compound & symmetry & system & experiment & method & remark & ε(0) \\
\hline
Sc2ZnSiO6 & R3 & - & - & r2SCAN+D3(BJ) & - & 16.8 \\
gallium vanadate & F-43m & - & - & GGA-PBEsol & - & 4.9 \\
Zn5SeS3Te & Cm & - & - & GGA-PBEsol & doubtful & 10.1 \\
Li2MgZnH6 & R3 & - & - & r²SCAN & - & 14.0 \\
NbSbP2O10 & P4mm & (001) plane strained biaxially by -0.8% & - & GGA-PBEsol & - & 11.9 \\
Ca3WO6 & P21/c & +0.75% shear strain between [100] and [010] & unstrained Ca3WO6 (P21/c): static permittivity = 15.3 (polycrystal, microwave dielectric measurement) & GGA-PBEsol & - & 26.8 \\
Rb2PdTe2 & Immm & - & - & GGA-PBEsol & doubtful & 11.1 \\
CaCdO2 & R-3m & - & - & GGA-PBEsol & - & 16.3 \\
SnGe2O6 & P-31m & - & - & r2SCAN+D3(BJ) & - & 12.0 \\
Ca6ZrSe8 & Fm-3m & (111) plane strained biaxially by -2.4% & - & r²SCAN & - & 12.0 \\
YAgSe2 & C2/m & -1% biaxial strain in the (010) plane & - & GGA-PBEsol & - & 15.3 \\
Zn3Ga2Se6 & R3 & - & - & GGA-PBEsol & doubtful & 10.7 \\
monoclinic gallium(III) sulfide & Cc & (001) in-plane biaxial strain of +2.4%, no out-of-plane cell relaxation & unstrained Ga2S3 (γ, F-43m): static permittivity = 7.5 (298 K, infrared reflectivity) & GGA-PBEsol & - & 10.3 \\
Hf2SnGeO8 & C222 & - & - & GGA-PBEsol & - & 11.1 \\
NaRhS2 & P-3m1 & +2% uniaxial strain along [11-20], other dimensions held & - & r2SCAN+D3(BJ)-ATM & - & 12.0 \\
CaSc2ZrO6 & R3 & - & - & r²SCAN & - & 17.5 \\
Na2PbS2 & P-3m1 & - & - & GGA-PBEsol & - & 34.8 \\
NaSr2InI2Br4 & P1 & - & - & GGA-PBEsol & - & 9.4 \\
NaBO2 & Cc & - & - & r²SCAN & - & 4.0 \\
CsLuSe2 & P6_3/mmc & lattice parameters set to CsLuS2 values & - & r2SCAN+D3(BJ)-ATM & - & 10.2 \\
AcInTe2 & P21/m & - & - & r²SCAN & - & 26.6 \\
CaCd2Sb2 & P-3m1 & P = 4 GPa & - & r²SCAN & doubtful & 19.7 \\
La2Y2O4TeSe & Amm2 & (001) plane strained biaxially by -2% & - & GGA-PBEsol & - & 22.3 \\
MgZnSe2 & Pmn2_1 & - & - & GGA-PBEsol & - & 8.6 \\
silver thiophosphate & Pmn2_1 & (100) plane strained biaxially by +1% & - & r²SCAN & - & 9.3 \\
K2LiScI2Br4 & I4/m & (110) plane strained biaxially by -0.75% & - & GGA-PBEsol & - & 11.6 \\
Li2BeSiSe4 & I-4 & - & - & r²SCAN & - & 7.4 \\
K4SeSO6 & P3m1 & (0001) plane strained biaxially by -3% & - & r2SCAN+D3(BJ) & - & 6.8 \\
ferroelectric LiTaO3 & R3c & -0.8% biaxial strain in the (10-10) plane & unstrained LiTaO3 (R3c): static permittivity = 45 (single crystal) & GGA-PBEsol & - & 40.1 \\
NaScBi2O6 & R3 & (0001) in-plane biaxial strain of +3%, no out-of-plane cell relaxation & - & r²SCAN & doubtful & 30.6 \\
BaSrAl4S4Se4 & C222 & at 2 GPa & - & GGA-PBEsol & - & 8.7 \\
Pt2IBr3 & P1 & - & - & GGA-PBEsol & doubtful & 9.6 \\